Rb₂NiMnCl₆ (P4/mmm), transition: Néel | r2SCAN+U+rVV10 fit to orders | Curie-Weiss temperature by the fit to orders -265 K | magnon bandwidth by the fit to orders 107 meV | magnon speed by the fit to orders 13.3 km/s
NaFeO₂ (I4̄2d), transition: Néel | r2SCAN+U fit to orders | Curie-Weiss temperature by the fit to orders -1172 K | magnon bandwidth by the fit to orders 118 meV | magnon speed by the fit to orders 37.1 km/s
CrVWO6 (P42nm), transition: Néel | r2SCAN+U fit to orders | Curie-Weiss temperature by the fit to orders 61 K | magnon bandwidth by the fit to orders 50 meV | magnon speed by the fit to orders 4.3 km/s
Li₄MnO₄F (I4̄), transition: Curie | r2SCAN+rVV10 fit to orders | Curie-Weiss temperature by the fit to orders 17 K | magnon bandwidth by the fit to orders 11 meV | spin-wave stiffness by the fit to orders 14 meV Å²
Cr₂F₅ (C2/c) | r2SCAN+U fit to orders | Curie-Weiss temperature by the fit to orders -12 K; vs lab value: Curie-Weiss temperature = -95 K (from the magnetic susceptibility)
CrMoO4 (Cmmm), transition: Curie | PBE+U fit to orders | Curie-Weiss temperature by the fit to orders 194 K | magnon bandwidth by the fit to orders 202 meV | spin-wave stiffness by the fit to orders 159 meV Å²
CoTa₂O₆ (C2/c), transition: Curie | r2SCAN+U fit to orders | Curie-Weiss temperature by the fit to orders 12 K
VO (Cmcm), transition: Néel | r2SCAN fit to orders | Curie-Weiss temperature by the fit to orders -2658 K
KMn2PS (I4mm), transition: Néel | r2SCAN+rVV10 fit to orders | Curie-Weiss temperature by the fit to orders -2711 K
CoFeAlO₄ (Imma), transition: Curie | r2SCAN+U fit to orders | Curie-Weiss temperature by the fit to orders 122 K
Sr2NiPoO6 (P21/c), transition: Néel | r2SCAN+U fit to orders | Curie-Weiss temperature by the fit to orders -198 K | magnon bandwidth by the fit to orders 44 meV | magnon speed by the fit to orders 26.9 km/s
CoMn₂O₆ (P4₂/mnm), transition: Curie | r2SCAN+U fit to orders | Curie-Weiss temperature by the fit to orders -212 K
KNiO₂ (P2₁2₁2₁), transition: Néel | r2SCAN+U fit to orders | Curie-Weiss temperature by the fit to orders -783 K | magnon bandwidth by the fit to orders 136 meV | magnon speed by the fit to orders 39.9 km/s
β-CrO(OH) (Pmn2₁), transition: Néel | r2SCAN+U fit to orders | Curie-Weiss temperature by the fit to orders 8 K; vs lab value: CrO(OH) (phase not stated): Curie-Weiss temperature = -276 K (powder, 66 to 530 K, static magnetic susceptibility)
Fe(OH)₂F (Cc), transition: Néel | r2SCAN+U fit to orders | Curie-Weiss temperature by the fit to orders -685 K | magnon bandwidth by the fit to orders 66 meV | magnon speed by the fit to orders 23.0 km/s
Cs₃Ni₂I₇ (I4/mmm), transition: Néel | r2SCAN+rVV10 fit to orders | Curie-Weiss temperature by the fit to orders -1007 K | magnon bandwidth by the fit to orders 195 meV | magnon speed by the fit to orders 111.2 km/s
Rb₂Mn₃SnAs₄ (Cm), transition: Néel | r2SCAN+rVV10 fit to orders | Curie-Weiss temperature by the fit to orders -1893 K | magnon bandwidth by the fit to orders 192 meV | magnon speed by the fit to orders 23.0 km/s
BaNi₂F₆ (Fm3̄m), transition: Néel | r2SCAN fit to orders | Curie-Weiss temperature by the fit to orders -484 K | magnon bandwidth by the fit to orders 114 meV | magnon speed by the fit to orders 39.5 km/s
Sr₂Mn₅As₄F₂ (P4̄m2), transition: Curie | r2SCAN fit to orders | Curie-Weiss temperature by the fit to orders -2266 K
Cs₃Mo₂Cl₉ (P3̄m1), transition: Néel | r2SCAN+U+rVV10 fit to orders | Curie-Weiss temperature by the fit to orders -119 K | magnon bandwidth by the fit to orders 17 meV | magnon speed by the fit to orders 7.8 km/s
CaCrSiO4 (F222), transition: Néel | r2SCAN+rVV10 fit to orders | Curie-Weiss temperature by the fit to orders -1039 K
Fe₃CrO₆ (Cm), transition: Curie | r2SCAN+U fit to orders | Curie-Weiss temperature by the fit to orders -1160 K
NiMnF₄ (P2/c), transition: Curie | r2SCAN+U fit to orders | Curie-Weiss temperature by the fit to orders -69 K | magnon bandwidth by the fit to orders 26 meV | spin-wave stiffness by the fit to orders 75 meV Å²
FrFeF₃ (C2/c), transition: Curie | r2SCAN+U fit to orders | Curie-Weiss temperature by the fit to orders 58 K